With rigid-ion Morse (force field), we obtain for beta-K2SO4-type Ba2SiO4 a volume of 16.5 Å³ per atom. In the lab, it shows a volume of 15.84 Å³/atom (diffraction).
With PET-MAD-S 1.6 (machine-learned potential), we obtain for CaHg2Sb2 (I4/mmm) (remark: doubtful: it relaxed to a cell whose proportions differ from the given one's by over 8%) a volume of 30.3 Å³ per atom.
With PW91, we obtain for VSnS3Se (P3m1) a calculated band gap of 0.00 eV.
Calculations on ScLuAl2O6 (I-42m) with r2SCAN meta-GGA (remark: without LO-TO splitting) yield a top optical phonon of 846 cm⁻¹.
Calculations on Ca4CI4 (I4/mmm) with r2SCAN meta-GGA yield a volume of 29.8 Å³ per atom.
With DFT (PBE), we obtain for Co2NiSi6 (Cmcm) a density of states within about 0.4 eV of the Fermi level of 0.257 states/eV per atom.
Calculations on ilmenite-type MnGeO3 (+1.6% biaxial strain in the (0001) plane) with DFT (PBEsol) yield a strain normal to the (0001) plane of -1.434 %.
Calculations on TiMoN (P21/c) with DFT (PBEsol) yield a volume of 11.9 Å³ per atom.
With optB88-vdW, we obtain for LiGaO2 (P41212) an energy of formation of -2.20 eV per atom.
With GLLB-SC, we obtain for MoSeTe (P-6m2) (P-6m2 order with 7% unlike pairs) a mean electron mass of 0.64 electron masses.
Calculations on Al3N2P (P3m1) (on the lattice of Ga3N2P) with r²SCAN+D3(BJ) yield a density of states within about 0.4 eV of the Fermi level of 0.044 states/eV per atom.
Calculations on rock-salt TiN (Fm-3m) with r2SCAN meta-GGA yield a density of states within about 0.2 eV of the Fermi level of 0.407 states/eV per atom and a mean Fermi velocity of 7.350 10⁵ m/s.
Calculations on L10 NiFe (P4/mmm) (+1.8% shear strain between [110] and [001]) with WC yield a density of states within about 0.2 eV of the Fermi level of 0.648 states/eV per atom, a mean Fermi velocity of 4.528 10⁵ m/s, a spin polarisation near the Fermi level of -28.00 %, a largest spin moment on one atom of 2.515 μB, an energy relative to the unstrained cell of 1.602 meV/atom and a shear stress of 2.553 GPa. As measured, unstrained Fe0.5Ni0.5 (alloy, Fm-3m) has an ordered moment of 2.6 μB (for Fe, neutron diffraction and magnetometry).
With MACE-MPA-0 (machine-learned potential), we obtain for YLuSi2O7 (C2) (remark: without LO-TO splitting) a top optical phonon of 1039 cm⁻¹.
With DFT (PBEsol), we obtain for YSc6InN8 (C2/m) a volume of 11.8 Å³ per atom.
With r2SCAN meta-GGA, we obtain for 6H-ZnS (P63mc) (started as P63mc (form 2)) an energy relative to the P63mc (form 1) structure of -0.22 meV/atom.
Calculations on ordered Cd0.2Hg0.4Zn0.4S (Imm2) (+1.5% biaxial strain in the (010) plane) with r2SCAN meta-GGA yield a hole mass (harmonic mean over directions) of 0.282 m_e, an energy relative to the unstrained cell of 2.985 meV/atom and a mean in-plane stress, positive in tension of 1.443 GPa.
Calculations on C (Fd-3m) (at 6 GPa) with LCBOP (force field) yield a volume of 5.6 Å³ per atom. In the lab, C (Fd-3m) at ambient pressure shows a volume of 5.67 Å³/atom (diffraction).
With DFT (PBEsol), we obtain for AuNiSe2 (Amm2) (at 3 GPa) a volume of 19.8 Å³ per atom.
With DFT (PBEsol), we obtain for an isolated sheet of NbW2S5Se (-1.5% uniaxial strain along a shortest lattice vector) (remark: doubtful) a work function of 5.76 eV.
Calculations on a sheet of SnAs2Se2Te2 with r2SCAN meta-GGA yield a calculated smallest direct gap of 0.590 eV.
Calculations on rock-salt BaO (Fm-3m) with DFT (PBEsol) yield a mean electronic relative permittivity of 4.300, a long-wavelength refractive index (mean over directions) of 2.074 and a birefringence (extraordinary less ordinary index) of 0.000. When it is measured, the electronic permittivity is 3.83 (rocksalt) and the refractive index is 1.98 (rock-salt, at 589 nm).
Calculations on Au2AgBi (P-6m2) with r2SCAN meta-GGA (remark: doubtful: it includes the strain energy of another functional's geometry) yield an energy of formation of 0.07 eV per atom.
Calculations on ZrNb2C3 (P-3m1) with SevenNet-0 (machine-learned potential) yield an energy of formation of -0.66 eV per atom.